Ge3Si7 (R3m), -0.75% biaxial strain in the (0001) plane by HSE06 (remark: without LO-TO splitting) -> highest zone-center phonon frequency 515 cm-1; vs expt.: Ge3Si7 (alloy, Fd-3m): highest zone-centre phonon = 499 cm⁻¹ (film, Raman)
NbAlO4 (Cmmm) by mBEEF -> formation energy -3.04 eV/atom
AlBiSe3 (R3m) by rVV10 -> mean electron effective mass 0.27 m_e
Mo2W2Si7Ge (I4mm), external pressure of 4.5 GPa by r2SCAN+SOC -> density of states within about 0.4 eV of the Fermi level 0.103 states/eV per atom
SnInSb2 (Cmmm) by AM05 -> lowest optical phonon at the zone centre (negative if imaginary) -28.64 cm⁻¹
SnCdRhRu (F-43m) by HSE06 -> volume 16.1 Å³/atom
AuRb5O2Te (P4/mmm) by PET-OMAD-S (machine-learned potential) -> bulk modulus 22 GPa
La3Y3Zn3AlTl2 (Imm2) by MACE-MPA-0 (machine-learned potential) -> lowest optical phonon at the zone centre (negative if imaginary) 30.81 cm⁻¹
Ti2Ni3Al (P4/mmm) by r2SCAN -> bulk modulus 170 GPa
SnAuPd3Ag (P1) by r2SCAN -> volume 16.6 Å³/atom
Sn2AgSc (P4/mmm) by rMS-RPBEl -> volume 21.6 Å³/atom
Al3InAsSb3 (R3m) by HSE12 -> computed band gap 0.66 eV
C49 TiSi2 (Cmcm), +2% biaxial strain in the (100) plane, other dimensions held by PBEsol -> density of states within about 0.2 eV of the Fermi level 0.273 states/eV per atom, energy relative to the unstrained cell 10.90 meV/atom, mean in-plane stress, positive in tension 6.013 GPa
La4S2TeSeH4 (C2/m) by DSH+SOC -> computed band gap 2.87 eV
TaPtGa (P63/mmc) by PET-OMat-S (machine-learned potential) -> formation energy -0.50 eV/atom
C (R-3m), +1.2% [1-100]/[0001] shear strain by r2SCAN+rVV10 -> mean distance to the nearest neighbour 1.418 Å, shortest distance from C to its first shell of neighbours 1.418 Å, longest distance from C to its first shell of neighbours 1.418 Å